Cd2TiO4 (space group Pbam) by r²SCAN => K0 168 GPa
SmNbN2 (space group Pnma) by r²SCAN => volume 13.2 Å³/atom
As1 Ga3 Se1 Te2 (space group Cm, no. 8), substitutional Ge impurity at the As site (GeAs) by the study of a defect (r2SCAN+rVV10, against HSE06's band edges) => defect formation energy E_f (EF at midgap, most favorable chemical potentials) 0.60 eV
cadmium pyrotantalate (Cd2Ta2O7) (space group Fd-3m, no. 227) by HSE06 => volume 12.8 Å³/atom; vs lab value: volume 12.71 Å³/atom (diffraction)
F48 Ga7 Re1 Ta8 (space group P1, no. 1) by r²SCAN (remark: the magnetic order is undecided) => largest atomic magnetic moment 3.23 μB, saturation magnetisation μ_0M_s 0.07 T, energy by which FM order is favored over the best competing order 0.0 meV per magnetic atom
smithsonite (zinc(II) carbonate) (space group R-3c, no. 167) by r²SCAN => K0 136 GPa; vs lab value: bulk modulus 124 GPa (compression equation of state)
Li1 N3 Zr2 (space group Cmcm, no. 63) by r²SCAN => magnetic moment per atom 0.00 μ_B/atom
Co2 Ni1 (space group Pnma, no. 62) by r²SCAN => ΔE for the lowest-energy site swap of two unlike atoms 0.09 eV